{"formula": "Ba2SiTe4", "sg": "No. 11", "xc": "DFT-PBEsol", "volume [Å³ per atom]": 36}
{"formula": "Bi2Te2S", "sg": "No. 12", "xc": "r2SCAN+rVV10", "volume [Å³ per atom]": 32, "expt.": "Bi2Te2S (R-3m): volume = 32.48 Å³/atom (diffraction)"}
{"formula": "BeTlCl3", "sg": "C2/m", "xc": "DFT-HSE06", "volume [Å³ per atom]": 27}
{"formula": "In3P2Sb", "sg": "No. 25", "xc": "PET-OMat-S (machine-learned potential)", "volume [Å³ per atom]": 30}